First-principles data

Task: estimate the r2SCAN result for LiIrGa2 (space group Fm-3m).
Answer: V/N 13.7 Å³/atom
Experimentally, it has a volume of 13.53 Å³/atom (diffraction).

Task: estimate the PW91 result for a sheet of CdCl2 (-1% biaxial strain in its plane).
Answer: strain energy Es 1.391 meV per atom and mean in-plane stress (σxx + σyy)/2 (negative in compression) -0.389 N/m

Q: What does PBE+D3(BJ) give for ordered LiGaSe1.5Te0.5 (space group R3m, No. 160)?
A: The mass per unit volume is 4.806 g/cc, the mean nearest-neighbour distance is 2.570 Å, the cell length a is 3.698 Å, the c-axis length is 45.33 Å and the average Li-site bond length (4 nearest neighbors) is 2.625 Å.

Q: What does GFN1-xTB (tight binding) give for AlGa3In2N6 (space group Cm, No. 8)?
A: The bulk elastic modulus is 90 GPa.

Q: What does r2SCAN give for ordered Sn0.25Si0.25Ge0.5 (space group P3m1, No. 156) (ε_[11-20] = -2.4%, uniaxial) (remark: without LO-TO splitting)?
A: The top zone-centre optical mode is 387 cm^-1.

Task: estimate the WC result for NiPdPt2Si4 (space group Pm, No. 6) (remark: doubtful: it includes the strain energy of another functional's geometry).
Answer: formation energy -0.64 eV atom⁻¹

Task: estimate the PBE+SOC result for hexagonal WO3 (space group P6/mmm).
Answer: theoretical E_gap 0.53 eV
In the lab, WO3 (hexagonal, P6/mmm) shows a band gap of 2.74 eV (nanostructure, UV-vis diffuse reflectance).

Task: estimate the GLLB-SC result for Pb2ScSbO6 (space group Imm2, No. 44).
Answer: electron effective mass m* 0.43 m₀